Computed values

* GaB2P3 (P3m1): WC elastic constant C<sub>44</sub> 70.89 GPa, ν<sub>VRH</sub> 0.236, Vickers hardness (empirical model) 11.79 GPa, longitudinal wave velocity of the polycrystalline aggregate 7.965 km/s, transverse acoustic velocity v<sub>T</sub> in polycrystalline form 4.679 km/s, Debye temperature from elastic constants 636.1 K
* AuInTe2 (P1): GGA-PBEsol transverse acoustic velocity v<sub>T</sub> in polycrystalline form 1.257 km/s, Debye temperature from elastic constants 135.0 K
* In<sub>2</sub>AlN<sub>3</sub> (P-3m1), (0001)-plane biaxial strain: -0.8%: CHGNet 0.3.0 (machine-learned potential) strain energy per atom 1.279 meV atom⁻¹, mean in-plane stress σ<sub>∥</sub> (positive = tensile) -2.082 GPa
* Sc<sub>2</sub>SiO<sub>5</sub> (I4<sub>1</sub>/amd): GGA-PBEsol directionally averaged hole effective mass (harmonic mean) 1.714 m₀, G<sub>Hill</sub> 91.77 GPa, Hill Young's modulus E<sub>H</sub> 234.0 GPa, elastic constant C<sub>11</sub> 348.1 GPa, elastic constant C<sub>12</sub> 120.3 GPa
* Li4CaSb2 (R-3m): HSE (remark: doubtful: it includes the strain energy of another functional's geometry) enthalpy of formation -0.87 eV per atom
* Sr<sub>4</sub>Bi<sub>2</sub>O (I4/mmm), lattice parameters set to Ca<sub>4</sub>Bi<sub>2</sub>O values: LDA computed bandgap energy 0.34 eV
* anatase TiO<sub>2</sub>: PET-OMat-S+D3(BJ) (machine-learned potential) V/N 11.5 A^3/atom; vs lab value: volume 11.35 Å³/atom (298 K, diffraction)
* TaIr (I41/amd): PET-OMAD-S (machine-learned potential) enthalpy of formation -0.51 eV per atom
* KCdSbCl6 (P312): GGA-PBEsol (remark: doubtful) directionally averaged hole effective mass (harmonic mean) 5.720 m₀
* LaCuHfS<sub>4</sub> (Imma): GGA-PBEsol (remark: without LO-TO splitting) highest optical phonon frequency at Γ 342 1/cm
* Cs<sub>2</sub>AcLaS<sub>3</sub>O (Pm): GGA-PBEsol (remark: doubtful) directionally averaged hole effective mass (harmonic mean) 0.845 m₀
* La<sub>2</sub>AlTe (P4/mmm): HISS V/N 33.5 A^3/atom
* Cs<sub>4</sub>AuHCl<sub>2</sub> (P2/m), +1.5% uniaxial deformation along [010]: r²SCAN lowest zone-center optical phonon frequency (negative if imaginary) 22.18 1/cm
* ZrCoNiSi<sub>2</sub> (I-4m2), -2% uniaxial deformation along [001]: PET-OMat-S (machine-learned potential) lowest zone-center optical phonon frequency (negative if imaginary) 158.6 1/cm
* Li<sub>2</sub>TlGaTe<sub>4</sub> (I-4): DD-PBE0 computed bandgap energy 1.67 eV
* Fe<sub>3</sub>NiB<sub>2</sub> (Fmm2): r²SCAN net magnetic moment μ 1.23 μ_B/atom